Benchmark for C6H10O3 (P-1)

Volume. Calculations give 8.06 Å³/atom with r2SCAN+rVV10. In the lab it is 8.64 Å³/atom (153 K, diffraction).